First-principles data

DFT-PBEsol run on Si (space group Ia-3), +2.4% uniaxial strain along [111] (remark: metallic, and in good metals electrons carry most of the heat; the lattice part leaves out scattering by electrons, so may be too high) finished: lowest zone-center optical phonon frequency (negative if imaginary) = 150.4 cm⁻¹, mean phonon thermal conductivity κ_ph at a temperature of 300 K = 14.43 W/(m K), lattice thermal conductivity perpendicular to the c axis at room temperature = 14.03 W/(m K), c-axis lattice thermal conductivity at room temperature = 15.23 W/(m K), average lattice thermal conductivity of the isotopically pure crystal at room temperature = 14.68 W/(m K) [observed: unstrained Si (Ia-3): thermal conductivity 20 W/(m K) (polycrystal, 300 K, measured total)]
DFT-PBEsol run on Ca2AlCoO5 (space group P1) (remark: not the ground state) finished: ΔH_f = -2.46 eV/atom
HISS run on tetragonal Pd2AuZn3 (space group P4/mmm, no. 123), 2.5 GPa finished: calculated E_g = 0.00 eV
r2SCAN+rVV10 run on hexagonal SnMoTe4 (space group P-6m2, no. 187) finished: V/N = 28.4 Å3/atom
r2SCAN+D3(BJ)-ATM run on rhombohedral Ca2CdWO6 (space group R3, no. 146) finished: ΔH_f = -2.65 eV/atom
r2SCAN+rVV10 run on monoclinic AlSiTe3 (space group C2/m, no. 12), +1% (001) biaxial strain finished: calculated smallest direct gap = 1.489 eV
DFT-PBEsol run on CaGaN (space group P4/nmm) finished: elastic stiffness c33 = 216.5 GPa, elastic stiffness c44 = 55.42 GPa, Hill-averaged Poisson ratio = 0.238, polycrystalline longitudinal sound velocity = 5.952 km/s, transverse wave speed c_T in a polycrystalline solid = 3.492 km/s, Debye temperature from elastic constants = 461.5 K
DFT-PBEsol run on rhombohedral Sc2Se3 (space group R-3, no. 148) finished: hole effective mass m_h* harmonically averaged over directions = 0.289 m_e, isotropic shear modulus μ (Hill approximation) = 32.57 GPa, Hill Young's modulus E_H = 80.75 GPa, elastic stiffness c11 = 95.56 GPa, elastic stiffness c12 = 28.35 GPa
EAM (force field) run on tetragonal ZrNi6Al (space group P4/mmm, no. 123), +3% biaxial (110) strain at constant perpendicular cell length (remark: without LO-TO splitting) finished: highest-frequency Γ mode without LO–TO splitting = 302 cm⁻¹
DFT-PBEsol run on GaScIn2N4 (space group Cm), +2% biaxial strain in the (100) plane, other dimensions held (remark: without LO-TO splitting) finished: highest-frequency Γ mode without LO–TO splitting = 567 cm⁻¹
DFT-PBEsol run on tetragonal Ba4CuZn (space group P4/mmm, no. 123) finished: bulk resistivity at room temperature = 63.6 μΩ·cm
DFT-HSE06 run on trigonal AlGeP (space group P3m1, no. 156) finished: calculated smallest direct gap = 1.804 eV